Computed values

PET-OMat-S (machine-learned potential) predicts that ScGaAl2N4 (space group P-42m) has a V/N of 11.9 Å³ per atom.
SevenNet-l3i5 (machine-learned potential) predicts that Ni2O3 (space group R-3c) has a V/N of 9.5 Å³ per atom.
r2SCAN meta-GGA gives TaNb2CN2 (space group Imm2) a V/N of 11.0 Å³ per atom.
Experiment gives Na2O (Fm-3m) a volume of 14.25 Å³/atom (diffraction). MACE-MPA-0 (machine-learned potential) predicts that Na2O (space group Fm-3m) has a V/N of 14.6 Å³ per atom.
Experiment gives TiPdGe (P-62m) a volume of 15.52 Å³/atom (293 K, diffraction). PET-OMAD-S (machine-learned potential) predicts that TiPdGe (space group P-62m) has a V/N of 15.2 Å³ per atom.
r2SCAN meta-GGA gives ZnHgS2 (space group Cm) a V/N of 22.6 Å³ per atom.
SevenNet-0+D3(BJ) (machine-learned potential) gives Hf2ZrTiO8 (space group I-4) a V/N of 10.9 Å³ per atom.
PET-OMat-S (machine-learned potential) gives LaEuV2O8 (space group I-4m2) a V/N of 15.2 Å³ per atom.
r2SCAN meta-GGA predicts that GaSnTe2 (space group P4/mmm) has a V/N of 29.0 Å³ per atom.
MACE-MPA-0 (machine-learned potential) predicts that SiGe2N4 (space group P21/m) has a V/N of 11.9 Å³ per atom.
PET-OMat-S+D3(BJ) (machine-learned potential) gives Cs4HfZrIBr11 (space group Cm) a V/N of 36.6 Å³ per atom.
Experimentally, NiTiO3 (R-3) has a volume of 10.11 Å³/atom (diffraction). DFT (PBEsol) gives ilmenite NiTiO3 (space group R-3) a V/N of 9.8 Å³ per atom.
DFT (PBEsol) gives Zn3Cd2S4Se (space group Cm) a V/N of 21.9 Å³ per atom.
When SiO2 (P3221) is measured, the volume is 12.58 Å³/atom (298 K, diffraction). MACE-MPA-0+D3(BJ) (machine-learned potential) gives α-quartz SiO2 (space group P3221) a V/N of 12.6 Å³ per atom.
GFN1-xTB (tight binding) predicts that GaAlP2 (space group P-4m2) has a V/N of 21.9 Å³ per atom.
MACE-MPA-0 (machine-learned potential) gives Sr2Sb2BiP (space group Imma) a V/N of 33.2 Å³ per atom.